Computed values

| Crystal | Space group | System | Method | Remark | Result | experiment |
|---|---|---|---|---|---|---|
| RuCo | P3m1, No. 156 | Mn substituting for Co (MnCo) (site 1 of 5), Mn doping level: 20% | PBEsol | - | density of states within about 0.4 eV of the Fermi level 1.107 states/eV per atom; spin polarisation near the Fermi level -5.63 %; net spin moment of the cell 4.078 μB; largest spin moment on one atom 1.490 μB | - |
| IrNiSe4 | C2/m, No. 12 | Te substituting for Se (TeSe) (next to 2 Ir and 1 Ni), 1 out of 24 | vdW-DF-cx | - | density of states within about 0.4 eV of the Fermi level 0.477 states/eV per atom | - |
| Ge9C | R3m, No. 160 | Si substituting for Ge (SiGe) (site 8 of 9), 1 out of 36 | PBEsol | - | density of states within about 0.4 eV of the Fermi level 0.099 states/eV per atom | - |
| TiSbTe | C2/m, No. 12 | - | r2SCAN+D3(BJ) | doubtful: the average over energy may be far from the value at the Fermi level itself, and can even change the other way | density of states within about 0.4 eV of the Fermi level 0.252 states/eV per atom | - |
| Hf2Ta3VC6 | P3m1, No. 156 | neutral missing C atom (Va_{C}) (site 2 of 6), periodic cell with 48 atoms | HISS | - | density of states within about 0.4 eV of the Fermi level 0.224 states/eV per atom | - |
| Y10Sn3As3 | P-62m | neutral O interstitial, 32-atom cell | r²SCAN | - | density of states within about 0.4 eV of the Fermi level 0.631 states/eV per atom | - |
| Y5ScPt6 | C2/m, No. 12 | neutral missing Pt atom (VPt) (next to 6 Pt, 1 Sc and 7 Y), periodic cell with 24 atoms | HSE06 | - | density of states within about 0.4 eV of the Fermi level 0.476 states/eV per atom | - |
| In4GaAlSb6 | C2 | Sn substituting for In (site 1 of 4), 1 in 12 | PBEsol | - | density of states within about 0.4 eV of the Fermi level 0.408 states/eV per atom | - |
| double perovskite Ba2CoMoO6 | - | - | PBEsol | - | density of states within about 0.4 eV of the Fermi level 0.338 states/eV per atom; spin polarisation near the Fermi level -83.09 %; largest spin moment on one atom 2.598 μB | ordered moment 2 μB (for Co, 4 K, neutron diffraction) |
| MgRu2Al3 | P4/mmm, No. 123 | Cu substituting for Mg (CuMg), 1 out of 9 | r²SCAN | doubtful | density of states within about 0.4 eV of the Fermi level 0.264 states/eV per atom | - |
| kagome metal KV3Sb5 | - | - | HSE06 | - | density of states within about 0.4 eV of the Fermi level 0.444 states/eV per atom | - |
| RuPt4Pd3 | I4/mmm, No. 139 | - | PBEsol | - | density of states within about 0.4 eV of the Fermi level 1.437 states/eV per atom | - |
| NbWS4 | P2/m, No. 10 | - | LDA | - | density of states within about 0.4 eV of the Fermi level 0.458 states/eV per atom | - |
| Au4In2Sb | P2_1/m, No. 11 | neutral missing In atom (VIn) (6-fold site), periodic cell with 28 atoms | HSE06 | - | density of states within about 0.4 eV of the Fermi level 0.330 states/eV per atom | - |
| Ti3NbCo8 | Cm, No. 8 | - | BEEF-vdW | - | density of states within about 0.4 eV of the Fermi level 1.448 states/eV per atom | - |
| MgPd14In | P4/mmm, No. 123 | neutral In-on-Pd antisite defect (InPd) (site 4 of 5), periodic cell with 32 atoms | HSE06 | - | density of states within about 0.4 eV of the Fermi level 0.686 states/eV per atom | - |